Calculations on monoclinic Ag4SiGeS6 [No. 8] with PBEsol+D3(BJ) yield a calculated band gap of 0.75 eV. Calculations on rutile VO2 [P42/mnm] (+1.5% uniaxial strain along [110]) with rMGGAC yield a calculated band gap of 0.00 eV. In the lab, unstrained VO2 (P21/c) shows a band gap of 0.6 eV. With LDA, we obtain for rhombohedral SnSe2 [No. 166] (remark: doubtful: the gap is so narrow that the bands may be crossed or inverted) a calculated band gap of 0.14 eV. In experiments on SnSe2 (1T layered hexagonal (trigonal), P-3m1), the band gap is 1.0 eV (optical absorption). Calculations on trigonal Li2SnF6 [No. 150] (+1% (10-10) biaxial strain) with GW (G0W0@PBEsol) yield a calculated band gap of 9.61 eV. With LDA, we obtain for InAlSe2 [P4/mmm] a calculated band gap of 0.00 eV. Calculations on cubic RhBiSe [No. 198] (+2% (111) biaxial strain) with mBJ yield a calculated band gap of 0.33 eV. Calculations on orthorhombic ZnTiO3 [No. 62] with DD-r2SCANH yield a calculated band gap of 4.09 eV. In the lab, ZnTiO3 (R-3) shows a band gap of 3.1 eV. With PBEsol+DMFT, we obtain for orthorhombic CoAu5 [No. 65] (remark: not the ground state) a calculated band gap of 0.00 eV. Calculations on monoclinic PdSe2 [No. 12] with BEEF-vdW yield a calculated band gap of 0.00 eV. As measured, PdSe2 (distorted pyrite-type orthorhombic, Pbca) has a band gap of 0.4 eV. With HSE06, we obtain for orthorhombic USSe [No. 62] (+1% [100] uniaxial strain) (remark: doubtful) a calculated band gap of 0.23 eV. Calculations on tetragonal Hf4ZrN4 [No. 87] (-1.5% (001) biaxial strain) with r²SCAN yield a calculated band gap of 0.00 eV. With PBEsol+DMFT, we obtain for orthorhombic SiCoGe [No. 62] (+2% [010] uniaxial strain, lateral dimensions fixed) a calculated band gap of 0.00 eV. Calculations on Cd7HgS7Se [R3m] (+1% uniaxial strain along [0001]) with HSE06 yield a calculated band gap of 1.08 eV. Calculations on tetragonal Ca2NiO4 [No. 139] (ferromagnetic order) with mBEEF yield a calculated band gap of 0.00 eV. Calculations on triclinic SnSeTe [No. 1] (same cell size and shape as GeSeTe) with HSE06+D3(BJ) yield a calculated band gap of 0.70 eV. Calculations on AgCNS [C2/c] (+6.75% shear strain between [100] and [010]) with GW (G0W0@r2SCAN) yield a calculated band gap of 3.80 eV. When AgCNS (C2/c) is measured, the band gap is 3.4 eV (powder, nanostructure, diffuse reflectance).